Computed values

Se6TeZr2 [C2/m]; r2SCAN+rVV10; mh* (harmonic average over directions) 0.990 m₀
MgGa2S4 [P-42m]; hybrid DFT (HSE06); formation energy per atom -1.03 eV atom⁻¹
intermetallic Zr2CrFe3 [R-3m]; hybrid DFT (HSE06) (remark: not the ground state); total magnetic moment per atom 1.53 Bohr magnetons per atom
LiMg2AlO4 (lithium magnesium aluminum oxide) [I-42m]; MACE-MPA-0 (machine-learned potential); formation energy per atom -2.80 eV atom⁻¹
GaAl3N2P2 [P3m1], +3% biaxial strain in the (0001) plane; DFT (PBEsol); total energy per atom referenced to zero strain 16.23 meV atom⁻¹; mean in-plane stress σ∥ (positive = tensile) 5.335 GPa
intermetallic MgLaScCd [F-43m]; DFT (LDA); density of states within about 0.2 eV of the Fermi energy 1.198 states/eV per atom; Fermi-surface average of vF 2.493 10⁵ m/s
AlN (aluminum nitride) [F-43m], P = 4 GPa; DFT (LDA); calculated min. direct gap 4.534 eV [measured: AlN (F-43m): smallest direct gap 5.93 eV (film, spectroscopic ellipsometry)]
Sb4Se3 [R-3m]; rev-vdW-DF2 (remark: without LO-TO splitting); highest optical phonon frequency at Γ 186 cm^-1
Pb2CdI6 [P-31m]; DFT (LDA); cell volume per atom 36.5 Å³/atom
Al3AsP2 [P3m1], +1.5% [1-100] uniaxial strain; r2SCANh; calculated min. direct gap 3.321 eV
intermetallic HfTaGa [Ima2]; DFT (r2SCAN); unit-cell edge length a 5.158 angstrom; unit-cell parameter b 6.470 angstrom; c-axis length 6.464 angstrom; ρ 13.21 g/cm3; average nearest-neighbor distance ⟨dNN⟩ 2.693 angstrom
intermetallic RuPt3 [Cmmm]; hybrid DFT (HSE06) (remark: without LO-TO splitting); highest optical phonon frequency at Γ 210 cm^-1